Simulation summary

r2SCAN meta-GGA gives rock-salt stannous telluride in Fm3̄m (+3% (001) biaxial strain) an energy relative to the unstrained structure of 20.91 meV per atom and an average of the two in-plane principal stresses (tension taken as positive) of 3.189 GPa.
DFT-LDA gives hafnium(IV) silicate in I4₁md a directional harmonic mean hole mass ⟨1/m_h*⟩⁻¹ of 1.743 m₀.
Experimentally, Ba2CoMoO6 (Fm-3m) has an ordered moment of 2 μB (for Co, 4 K, neutron diffraction). GGA-PBEsol predicts that double perovskite Ba₂CoMoO₆ has an electronic DOS in a window of about ±0.2 eV centered on the Fermi energy of 0.454 states/eV per atom, a spin polarization near the Fermi level of -100 % and a largest local magnetic moment (spin contribution) of 2.579 μ_B.
PET-OMat-S (machine-learned potential) predicts that WSnC2 in P3m1 (remark: without LO-TO splitting) has a highest-frequency Γ mode without LO–TO splitting of 600 1/cm.
GGA-PBE predicts that Fe₂CO in R3̄m has an electronic DOS in a window of about ±0.2 eV centered on the Fermi energy of 0.864 states/eV per atom, an average v_F of 1.933 10⁵ m/s, a spin polarization near the Fermi level of -79.26 % and a largest local magnetic moment (spin contribution) of 2.021 μ_B.
DFT-LDA predicts that ordered W₀.₂₅Mo₀.₇₅Te₂ in Pm has a ΔE_f of -0.19 eV atom⁻¹.
PET-OMAD-S (machine-learned potential) predicts that SnPtS₂Te₂ in P2/m (+0.75% (001) biaxial strain) has a V/N of 23.8 Å³ per atom.
Experimentally, Ir (Fm-3m) at ambient pressure has a volume of 14.15 Å³/atom (diffraction). GGA-PBE predicts that fcc iridium in Fm3̄m (pressurized to 20 GPa) has a V/N of 13.7 Å³ per atom.
GGA-PBE predicts that Pt₃PdGe₂Si₂ in Pm has an electronic DOS in a window of about ±0.2 eV centered on the Fermi energy of 0.266 states/eV per atom.
When unstrained ZnO (P63mc) is measured, the volume is 11.90 Å³/atom (298 K, diffraction). SevenNet-0 (machine-learned potential) predicts that wurtzite zinc monoxide (+0.75% (0001) biaxial strain) has a V/N of 12.5 Å³ per atom.
GGA-PBEsol predicts that an atomically thin sheet of ordered WTe₀.₅Se₁.₅ (remark: doubtful) has an ionization energy of 5.22 eV.
r2SCAN meta-GGA gives YGaAlN₃ in P3m1 (lattice parameters set to InGaAlN₃ values) a one-third of the trace of the high-frequency dielectric tensor of 5.874.
r2SCAN meta-GGA gives cobalt monoboride in Cmcm (uniaxial strain ε = +2.4% along [100]) (remark: without LO-TO splitting) a highest-frequency Γ mode without LO–TO splitting of 730 1/cm.
GGA-PBE predicts that CoNiGeSi in Pmn2₁ (uniaxial strain ε = +2.4% along [010]) has an electronic DOS in a window of about ±0.2 eV centered on the Fermi energy of 0.366 states/eV per atom, an energy relative to the unstrained structure of 2.302 meV per atom and a uniaxial stress σ (positive in tension) of 2.466 GPa.
SevenNet-l3i5 (machine-learned potential) gives LaYCu₂Sb₄ in P4mm (+2.4% biaxial (110) strain at constant perpendicular cell length) an energy relative to the unstrained structure of 11.18 meV per atom and an average of the two in-plane principal stresses (tension taken as positive) of 2.918 GPa.
GGA-PBEsol gives NaMgF3 in Pm-3m (remark: doubtful) a directional harmonic mean hole mass ⟨1/m_h*⟩⁻¹ of 2.610 m₀.
GGA-PBEsol gives NiPtAg2Ru4 in P4/mmm a V/N of 14.2 Å³ per atom.
MACE-MPA-0 (machine-learned potential) predicts that Sc₂CO in P6̄m2 has a ΔE_f of -1.87 eV atom⁻¹.
MACE-MPA-0 (machine-learned potential) gives VSiO4 in I41md a V/N of 9.1 Å³ per atom.
HSEsol predicts that Al3GaBi4 in P-43m has a calculated band-gap energy of 0.00 eV.
GGA-PBEsol gives Sr₃ReH₇ in P6₃/mmc (uniaxial strain ε = -1.5% along [0001]) a calculated smallest valence-to-conduction band gap at the same k-point of 0.888 eV.
DFT-LDA gives TiWO₅ in Amm2 (uniaxial strain ε = +1.6% along [010]) a V/N of 12.8 Å³ per atom.
DFT-LDA gives BaPbZr₂O₆ in Amm2 a V/N of 14.3 Å³ per atom.
Experiment gives Fe3Sn (P63/mmc) a net moment of 1.7 μB/atom (at 2 K, by SQUID magnetometry, on a single crystal). DFT-LDA predicts that D019 Fe₃Sn (+1% (0001) biaxial strain) has a net magnetic moment μ of 1.66 μ_B/atom.